Q: What does r2SCAN give for Co$_3$Ni$_2$Pd$_2$ (R3m) (-2% biaxial strain in the (11-20) plane)?
A: The total magnetic moment per atom is 1.10 Bohr magnetons per atom.

Q: What does r2SCAN give for zincblende indium mononitride (+2.25% shear strain between [110] and [001])?
A: The mean NN distance is 2.160 Å, the shortest In–X distance (X in the first shell) is 2.160 Å and the longest center-to-vertex distance in the In coordination polyhedron is 2.170 Å.

Q: What does HSE06 give for AlGaK$_4$Li$_2$P$_4$ (I222) (at 2 GPa)?
A: The average volume per atom is 21.8 A^3/atom.

Task: estimate the GFN1-xTB (tight binding) result for Ga4As3P (P-43m).
Answer: average volume per atom 23.6 A^3/atom

Q: What does PBEsol give for H$_6$IrKLi$_2$ (P$\bar{3}$m1)?
A: The compression modulus is 22 GPa.

Q: What does r2SCAN give for CaCrF$_6$ (R$\bar{3}$)?
A: The VRH shear modulus G is 15.91 GPa, the E$_{Hill}$ is 32.80 GPa, the C$_{11}$ is 28.54 GPa, the C$_{12}$ is -10.56 GPa, the C$_{13}$ is 11.94 GPa and the C$_{33}$ is 47.56 GPa.

Q: What does MACE-MPA-0 (machine-learned potential) give for SeSiY$_2$ (R$\bar{3}$m)?
A: The VRH shear modulus G is 40.42 GPa, the E$_{Hill}$ is 99.82 GPa, the C$_{11}$ is 106.9 GPa, the C$_{12}$ is 32.28 GPa, the C$_{13}$ is 43.36 GPa and the C$_{33}$ is 114.4 GPa.

Task: estimate the PBEsol result for FeLaSi (P4/nmm) (-3% biaxial strain in the (100) plane).
Answer: average volume per atom 18.3 A^3/atom

Q: What does SevenNet-l3i5 (machine-learned potential) give for HfLa$_2$O$_6$Sr (R$\bar{3}$)?
A: The average volume per atom is 16.3 A^3/atom.

Task: estimate the r2SCAN+SOC result for N$_2$TaW (Imm2).
Answer: average volume per atom 10.5 A^3/atom

Task: estimate the PBEsol result for CoCr2Se4 (C2/m) (-1.5% biaxial strain in the (001) plane).
Answer: calculated electronic band gap 0.00 eV

Q: What does r2SCAN+rVV10 give for C$_{26}$H$_8$Br$_2$F$_{14}$N$_2$O$_4$ (P$\bar{1}$) (at 2 GPa) (remark: doubtful)?
A: The m$_h$* (harmonic average over directions) is 4.832 m_0.

Task: estimate the MACE-MPA-0 (machine-learned potential) result for CuGaTe$_4$Zn$_2$ (I$\bar{4}$2m).
Answer: formation enthalpy -0.40 eV per atom

Q: What does PBEsol give for anhydrous cadmium sulfate (CdSO4) (C2/c, No. 15)?
A: The mean bond length between the Cd site and its 4 nearest neighbours is 2.235 Å.

Q: What does HSE06 give for GeO$_6$Sn$_2$Zn$_3$ (P4mm) (at 3 GPa)?
A: The calculated electronic band gap is 2.17 eV.

Task: estimate the PBEsol result for A15 Nb$_3$Si (-0.75% biaxial strain in the (001) plane).
Answer: average DOS within approximately ±0.2 eV of the Fermi level 1.279 states/eV per atom, E(ε) − E(0) 2.383 meV atom⁻¹ and mean in-plane stress (negative in compression) -2.851 GPa

Task: estimate the PBEsol+DMFT result for MoSi$_2$ (moly disilicide) (Cmcm).
Answer: maximum dynamically screened moment of a d shell in the paramagnetic state 0.059 μB, largest instantaneous d-shell magnetic moment 1.681 μB and quasiparticle mass enhancement 1.056

Q: What does PET-OMat-S+D3(BJ) (machine-learned potential) give for GaInO$_6$W (P$\bar{3}$1c)?
A: The C$_{44}$ is 69.39 GPa, the Poisson's ratio (Hill) is 0.307, the polycrystalline longitudinal sound velocity is 5.941 km s⁻¹, the transverse wave speed c$_T$ in a polycrystalline solid is 3.137 km s⁻¹ and the elastic Debye temperature θ$_D$ is 459.7 K.

Task: estimate the LDA result for C$_8$H$_{10}$ClNO (P$\bar{1}$) (remark: doubtful).
Answer: m$_h$* (harmonic average over directions) 3.060 m_0

Q: What does r2SCAN give for Cu$_3$Fe$_2$Ge (P6$_3$/mmc)?
A: The average DOS within approximately ±0.4 eV of the Fermi level is 0.571 states/eV per atom, the spin polarization ratio near the Fermi energy is -43.38 % and the largest local spin magnetic moment μ$_{spin}$ is 3.011 μB.

Task: estimate the HSE12s result for Ga$_4$Mn$_3$PdY$_2$ (P$\bar{4}$m2).
Answer: calculated electronic band gap 0.00 eV

Task: estimate the r2SCAN result for O$_8$SiY$_4$ (C2/m) (at 6 GPa).
Answer: calculated electronic band gap 4.20 eV

Task: estimate the PET-MAD-S 1.6 (machine-learned potential) result for AsIn$_4$NP$_2$ (P3m1).
Answer: C$_{44}$ 26.03 GPa, Poisson's ratio (Hill) 0.312, Vickers hardness H$_V$ from an empirical formula 4.618 GPa, polycrystalline longitudinal sound velocity 4.566 km s⁻¹, transverse wave speed c$_T$ in a polycrystalline solid 2.386 km s⁻¹ and elastic Debye temperature θ$_D$ 277.2 K

Q: What does vdW-DF-C09 give for BaTiO$_3$ (barium titanium oxide) (I4/m) (remark: doubtful: it includes the strain energy of another functional's geometry)?
A: The formation enthalpy is -3.34 eV per atom.
As measured, BaTiO3 (P4mm) has a formation enthalpy of -1660 kJ/mol (298 K, Barin's thermochemical tables).

Q: What does r2SCAN+D3(BJ)+SOC give for ordered LaSi$_{0.25}$Ge$_{0.75}$ (Cm) (remark: doubtful: it includes the strain energy of another functional's geometry)?
A: The formation enthalpy is -0.91 eV per atom.

Q: What does HSE06 give for CoGe$_2$NiSi$_2$ (R3m) (remark: doubtful: it includes the strain energy of another functional's geometry)?
A: The formation enthalpy is -0.21 eV per atom.

Q: What does r2SCAN give for Sr2PbSb2 (Cmc21) (remark: without LO-TO splitting)?
A: The ω$_{max}$(Γ) is 144 1/cm.

Task: estimate the HSE06 result for B1 yttrium(III) nitride (+1.6% biaxial strain in the (110) plane).
Answer: lowest optical phonon frequency at Γ (imaginary shown as negative) 161.0 1/cm

Q: What does r2SCAN give for Ge$_4$Ni$_3$Y$_2$Zn (P$\bar{4}$m2)?
A: The average DOS within approximately ±0.2 eV of the Fermi level is 0.350 states/eV per atom.

Q: What does r2SCAN give for Cs3RhF6 (C2/m) (remark: doubtful)?
A: The CBM effective mass is 2.25 m_0.

Q: What does TASK give for Ag$_2$Al$_4$Cu (R3m) (-3% biaxial strain in the (0001) plane)?
A: The average DOS within approximately ±0.2 eV of the Fermi level is 0.247 states/eV per atom.

Q: What does r2SCAN give for Hf$_2$IrSi$_2$ (C2/m) (at 2 GPa)?
A: The average DOS within approximately ±0.2 eV of the Fermi level is 0.417 states/eV per atom.